When SrZrO3 (Cmcm) (-0.75% biaxial strain in the (001) plane) is calculated with CHGNet 0.3.0 (machine-learned potential), the cell volume per atom is 14.3 Å³/atom. In experiments on unstrained SrZrO3 (Pnma), the volume is 13.79 Å³/atom (diffraction).
We ran SevenNet-0 (machine-learned potential) on Ba8As4OH2 (No. 139) ([001] axis strained uniaxially by -0.5%) and found that its cell volume per atom is 31.9 Å³/atom.
We ran PBEsol on CaMnS2 (No. 160) (remark: not the ground state; doubtful) and found that its hole conductivity effective mass (directional harmonic mean) is 0.725 m_e.
We ran r²SCAN+rVV10 on Sn4S7Se (Pm) (remark: doubtful) and found that its electron effective mass m* is 0.36 m_e.
When W2MoO9 (No. 65) ((010) in-plane biaxial strain of +3%) is calculated with LDA, the calculated minimum direct band gap is 0.879 eV.
We ran PBEsol on Ba3WO6 (tribarium tungstate) (No. 148) ((0001) in-plane biaxial strain of +1.6%) (remark: doubtful) and found that its hole conductivity effective mass (directional harmonic mean) is 4.135 m_e.
When CuZnO2 (No. 99) is calculated with r²SCAN+rVV10, the heat of formation is -0.90 eV per atom.
When Mo3Ir (No. 25) (at the lattice parameters of Ru3Ir) is calculated with PBE, the calculated E_gap is 0.00 eV. When unstrained Mo3Ir (Pm-3n) is measured, the band gap is 0 eV (a metal, no gap).